Within HSE06, NbMnFeSn in F-43m, no. 216 is found to have an enthalpy of formation of 0.48 eV/atom.
Within MS-B86bl, Y2Co3Al in R-3m, no. 166 is found to have an enthalpy of formation of -0.22 eV/atom.
B2Ga2Al3P7 in R3m, no. 160 was studied in GGA-PBEsol, where its enthalpy of formation equals -0.27 eV/atom.
Within OFR2, SrSi2 in R-3m is found to have an enthalpy of formation of -0.40 eV/atom. Experimentally, SrSi2 (I41/amd) has a formation enthalpy of -120.9 kJ/mol (298 K, Knudsen effusion mass spectrometry and weight loss).
Within SevenNet-0 (machine-learned potential), LaCoSi in P4/nmm, no. 129 is found to have an enthalpy of formation of -0.71 eV/atom.
Within SevenNet-l3i5 (machine-learned potential), Hf2Ni2AlSb in I-42d, no. 122 is found to have an enthalpy of formation of -0.64 eV/atom.
MgCd2ZnTe4 in Pmm2 was studied in PBEsol+D3(BJ) (remark: doubtful: it includes the strain energy of another functional's geometry), where its enthalpy of formation equals -0.37 eV/atom.
Within GGA-PBEsol, Sr5MgO6 in C2/m, no. 12 is found to have an enthalpy of formation of -2.70 eV/atom.
Within HSE06, Ti2WC2 in R3m is found to have an enthalpy of formation of -0.76 eV/atom.
Within GGA-PBEsol, GaAl4N5 in Immm is found to have an enthalpy of formation of -1.15 eV/atom.
BaCaGa in I4mm, no. 107 was studied in rMS-RPBEl, where its enthalpy of formation equals -0.25 eV/atom.
CsKSeS in P3m1 was studied in GGA-PBEsol, where its enthalpy of formation equals -0.94 eV/atom.